DFT results

Within PET-OMat-S (machine-learned potential), orthorhombic Na2H2I3Br in Fmm2 is found to have an average volume per atom of 29.6 A^3/atom.

orthorhombic Ga2CaSr in Amm2 was studied in WC, where its average volume per atom equals 27.3 A^3/atom.

Within PBEsol, orthorhombic Ga3CdBa in F222 is found to have an average volume per atom of 22.9 A^3/atom.

Within HSE06, Ba2PdLi in R3m is found to have an average volume per atom of 39.4 A^3/atom.

trigonal RhAgS2 in P3m1 was studied in PBEsol, where its average volume per atom equals 17.5 A^3/atom.

trigonal Sn2Ir2Al in P-3m1 was studied in HSE06, where its average volume per atom equals 17.9 A^3/atom.

FeInF6 in R-3 was studied in r²SCANh (remark: not the ground state), where its average volume per atom equals 13.7 A^3/atom.

Within PBEsol, NbRhSn in F-43m (-0.75% uniaxial strain along [111]) is found to have an average volume per atom of 19.1 A^3/atom. As measured, unstrained NbRhSn (F-43m) has a volume of 19.21 Å³/atom (diffraction).

RbCsZn2P2 in P-3m1 was studied in r²SCAN+rVV10, where its average volume per atom equals 26.7 A^3/atom.

tetragonal MnK2Cl4Br2 in I4/mmm was studied in PET-OMat-S (machine-learned potential), where its average volume per atom equals 28.8 A^3/atom.

Within PBEsol, YSc2GaN4 in Cmmm is found to have an average volume per atom of 11.5 A^3/atom.

L10 PtNi in P4/mmm was studied in HSE06, where its average volume per atom equals 13.6 A^3/atom.

Within PBEsol, monoclinic In2ZnCu2Se4S in Cm is found to have an average volume per atom of 23.0 A^3/atom.

orthorhombic Al3GaSb2Bi2 in Fmm2 was studied in PBEsol+D3(BJ), where its average volume per atom equals 29.4 A^3/atom.

Within optB88-vdW, trigonal SnSi5 in P3m1 ((0001)-plane biaxial strain: +3%) is found to have an average volume per atom of 23.9 A^3/atom.

Within optB86b-vdW, monoclinic In2Si2O7 in C2/m is found to have an average volume per atom of 12.2 A^3/atom. In the lab, it shows a volume of 11.89 Å³/atom (300 K, diffraction).